## SnGe5Si2 [P3m1], P3m1 order with 30% unlike pairs
GGA-PBEsol results
E_form: 0.06 eV per atom

## Mn1 Os1 Ti2 [Fm-3m], at p = 3 GPa
GGA-PBE results
remark: without LO-TO splitting
highest optical phonon frequency at Γ: 300 1/cm

## Fe1 Ru1 [P4/mmm], +0.5% [100] uniaxial strain
SevenNet-l3i5 (machine-learned potential) results
energy relative to the unstrained structure: 0.156 meV atom⁻¹
applied uniaxial stress (σ > 0 for tension): 0.765 GPa

## Ca1 O2 Zn1 [P3m1]
MACE-MPA-0 (machine-learned potential) results
V/N: 15.2 A^3/atom

## Al2 Ga1 N4 Y1 [P-42m]
revPBE results
harmonic average of the effective mass of holes over crystal directions: 1.590 m_0

## O5 Si1 W1 [I4mm]
GGA-PBEsol results
volumetric mass density: 4.673 g/cm^3
average nearest-neighbour interatomic distance: 1.718 Å
cell parameter a: 4.923 Å
c lattice constant: 8.560 Å
Si-site bond length averaged over the 5 nearest neighbours: 1.707 Å

## Hf4 O15 Pb5 Zr1 [Cmm2]
GGA-PBE results
distance from zirconium to the furthest atom in its first coordination sphere: 2.264 Å

## Ge2 O6 Ti1 Zr1 [I4mm]
GGA-PBE results
E_form: -2.23 eV per atom

## MoSeTe [P3m1], +0.75% biaxial strain in the (0001) plane
rev-vdW-DF2 results
energy relative to the unstrained structure: 1.312 meV atom⁻¹
half-trace of the in-plane stress tensor (compression negative): 1.277 GPa

## PbZrO₃ (lead(II) zirconate) [Amm2], -3% biaxial strain parallel to (001)
PET-OMat-S (machine-learned potential) results
energy relative to the unstrained structure: 21.50 meV atom⁻¹
half-trace of the in-plane stress tensor (compression negative): -7.870 GPa

## Li1 Nb1 S3 [R3c]
GGA-PBE results
calculated lowest direct bandgap: 0.989 eV

## ordered ZnSe₀.₈Te₀.₂ [I-4m2]
GGA-PBEsol results
V/N: 23.5 A^3/atom

## NaIn [Fd-3m]
PBE+D3(BJ) results
V/N: 24.2 A^3/atom
experiment: volume 24.63 Å³/atom (diffraction)

## Cu [Fm-3m]
LDA results
remark: doubtful
Poisson's ratio ν_H in the Hill approximation: 0.353
polycrystalline longitudinal elastic wave velocity v_l: 5.451 km/s
speed of sound (shear waves, polycrystal): 2.600 km/s
Θ_D (elastic): 393.2 K
experiment: Poisson's ratio 0.33 (polycrystal, cast), longitudinal speed of sound 4.759 km/s (fcc, bulk waves), transverse speed of sound 2320 m/s (A1 (fcc)), Debye temperature 345 K (0 K, from elastic constants)

## Ag1 Au1 Cl2 [R3m]
r²SCAN results
calculated band gap: 0.39 eV

## La1 Nb1 O6 Pb2 [P4/mmm]
MACE-MPA-0 (machine-learned potential) results
remark: without LO-TO splitting
highest optical phonon frequency at Γ: 745 1/cm